Simulation summary

formula & space group & case & functional & remark & result & observed \\
\hline
SiSe2 & I-42d & - & PET-OMat-S (machine-learned potential) & - & atomic volume 28 Å³ per atom & SiSe2 (Ibam): volume 28.25 Å³/atom (diffraction) \\
orthorhombic S4SnSr2 & #40 & point defect Cl_S (5-fold site), 12.5% Cl doping & DFT (PBEsol) & - & cell length a 9.970 Å; unit-cell edge length b 10.22 Å; cell parameter along the c axis 7.431 Å; average distance from the dopant site to its nearest neighbor 2.928 Å; ΔV/V (per-atom volumes) 2.692 % & - \\
rhombohedral HfNi2Sn2Zr & #160 & - & DFT (PBE) & - & electron band mass 0.54 m_e & - \\
orthorhombic Ba2Hf3O9Sr & #65 & - & DFT (r2SCAN) & doubtful & mh* (harmonic average over directions) 1.250 m_e & - \\
tetragonal Cd2HgMgTe4 & #82 & - & DFT (r2SCAN) & - & mh* (harmonic average over directions) 0.229 m_e & - \\
zincblende aluminum nitride & - & (110) surface plane, film thickness 10.8 Å & HSE06@PBE & - & electron affinity χ 2.6 eV & AlN (P63mc): electron affinity 1.9 eV \\
monoclinic Co2GeSi & #4 & (100) surface plane, film thickness 9.1 Å & DFT (PBE) & - & work function Φ 4.5 eV & - \\
orthorhombic S4SnTi & #74 & (110) surface plane, film thickness 10.0 Å & hybrid DFT (HSE06) & - & theoretical band gap 1.7 eV & - \\
tetragonal PdSi (palladium monosilicide) & #129 & (001) surface plane, film thickness 15.1 Å & DFT (PBE) & - & specific surface energy 0.9 J/m^2 & - \\
trigonal Al3B2GaN12Sc6 & #157 & - & DFT (PBEsol) & - & enthalpy of formation -1.3 eV atom⁻¹ & - \\
monoclinic C2NbSi & #8 & - & DFT (PBEsol) & doubtful: it includes the strain energy of another functional's geometry & formation energy referenced to the P63mc phases of SiC and NbC 391.3 meV/atom & - \\
rhombohedral BaC2MgO6 & #166 & - & DFT (PBE) & - & cell length a 5.079 Å; cell parameter along the c axis 16.87 Å; mass density 3.723 g/cm³; mean nearest-neighbour distance 1.542 Å; minimum nearest-neighbour distance 1.296 Å & a = 5.022, c = 16.752 Å (X-ray diffraction); BaC2MgO6 (norsethite): density 3.837 g/cm³ \\
Ga2AlN3 & P3m1 & - & SevenNet-0+D3(BJ) (machine-learned potential) & - & enthalpy of formation -0.9 eV atom⁻¹ & - \\
TiMoSi2 & P-6m2 & - & DFT (PBE) & doubtful: it includes the strain energy of another functional's geometry & enthalpy of formation -0.4 eV atom⁻¹ & - \\
zincblende cadmium sulfide & #216 & - & DFT (PBE) & - & longitudinal sound velocity vl (polycrystalline) 4.096 km/s; aggregate shear-wave velocity VS 1.946 km/s; elastic Debye temperature θD 219.7 K & CdS (P63mc): longitudinal speed of sound 4.5 km/s (300 K); CdS (hexagonal, P63mc): Debye temperature 215 K; CdS (hexagonal, point group 6mm, P63mc): transverse speed of sound 1800 m/s (single crystal, shear mode) \\
cubic EuB6 (europium hexaboride) & #221 & - & DFT (PBEsol) & - & cell length a 4.127 Å & a = 4.19 Å (diffraction) \\